Within r2SCAN, with a whole hole, Cu₆CrO₈Br (Fm3̄m) (remark: may be 1 to 2 eV off in a magnet with no gap) is found to have a photon energy of the first O K-edge NEXAFS peak (FCH) of 529.92 eV, a position of the first maximum in the first derivative of the full-core-hole O K-edge XAS spectrum of 529.4 eV and an energy of the strongest O K-edge peak (full core hole) of 529.9 eV. Fe₃Ni₄H (I4mm) was studied in DFT (r2SCAN), where its density ρ equals 8.39 g/cm3, its formation energy with respect to competing phases equals 31 meV atom⁻¹, its cohesive energy equals 4.43 eV/atom and its density of states at the Fermi level equals 0.52 per eV per atom. Within DFT (r2SCAN), the (0001) surface of YAuS2 (P63/mmc) is found to have a surface energy of 0.5 J/m2. Within DFT (r2SCAN), Cu₄(SO₄)Te (P2₁3) is found to have a rigidity modulus of 20 GPa and a modulus of elasticity of 54 GPa. Within DFT (r2SCAN), HfSiAs (P4/nmm) is found to have a rigidity modulus of 85 GPa and a modulus of elasticity of 210 GPa. Tl₃GeTe₃ (P1̄) was studied in HSE06 with spin-orbit coupling where it matters, over all directions, where its average electron effective mass equals 0.40 m0. TiMoB₂ (Amm2) was studied in r2SCAN with the coupling to phonons, where its γ (r2SCAN, with SOC correction if any) equals 1.81 mJ/(mol K²). Ba₃Lu₂O₅Te (P4/mmm) was studied in DFT (r2SCAN), where its rigidity modulus equals 42 GPa and its modulus of elasticity equals 106 GPa. When Bi2WO6 (Pca21) is measured, the formation enthalpy is -1441 kJ/mol (oxide-melt solution calorimetry). Within HSEsol, Bi₂WO₆ (bismuth tungsten oxide) (Aea2) is found to have a heat of formation of -1.7 eV/atom. Y3NiSn2 (Pnma) was studied in r2SCAN+rVV10, where its ωp,mid/ωp,max (principal values) equals 0.71, its solar absorptivity of a planar surface equals 51 %, its luminous transmittance in daylight (10 nm film) equals 31 %, its Q_LSP (−ε′/ε″) at 1064 nm equals 0.00, its optical reflectivity at a wavelength of 1064 nm equals 55 % and its polarization contrast in reflectance at 1064 nm equals 9 points. olivine-type Lu₂ZnS₄ was studied in DFT (r2SCAN), where its r2SCAN-BTE κl ∥ a at 300 K equals 3.82 W/(m·K), its lattice thermal conductivity along the b axis at 300 K (BTE, r2SCAN) equals 5.22 W/(m·K), its κL along c at 300 K (r2SCAN-BTE) equals 5.10 W/(m·K), its MFP below which phonons contribute 50% of κ_lat at 300 K (r²SCAN, BTE) equals 134.7 nm, its isotope-pure κph at T = 300 K, averaged over directions (BTE, r2SCAN) equals 4.74 W/(m·K) and its 4-phonon to total scattering rate ratio for heat-carrying modes (phonon BTE, r2SCAN, 300 K) equals 7.3 %. When GaN (P63mc) is measured, the electronic permittivity is 5.35 (wurtzite, high-frequency). α-gallium mononitride (wavelength: 589) was studied in HSE06 with independent particles, where its HSE06 absorption coefficient at 589 nm equals 0 per μm, its ε∞ (HSE06-IPA) equals 4.73 and its Abbe number νd calculated with HSE06 bands equals 23.9. Zr₂FeGe₂ (C2/m) was studied in DFT (r2SCAN), where its ωp,mid/ωp,max (principal values) equals 0.97, its solar absorptivity of a planar surface equals 48 %, its luminous transmittance in daylight (10 nm film) equals 26 %, its Q_LSP (−ε′/ε″) at 633 nm equals 0.00, its optical reflectivity at a wavelength of 633 nm equals 50 % and its polarization contrast in reflectance at 633 nm equals 4 points. Mg₂ZnS₃ (Cc) was studied in G0W0@r2SCAN, where its offset of the lowest direct bandgap above the fundamental bandgap in one-shot GW before excitonic corrections equals 0.00 eV. Sr₆Nb₂O₁₁ (P1) was studied in G0W0@r2SCAN (with r2SCAN's spin-orbit coupling added), where its computed Eg^dir (G0W0+SOC) equals 5.81 eV and its computed energy difference between the lowest direct and fundamental quasiparticle gaps (G₀W₀ including spin–orbit coupling) equals 0.06 eV. Ca₃VN₃ (Cmcm) was studied in DFT (r2SCAN), where its heat of formation equals -1.3 eV/atom.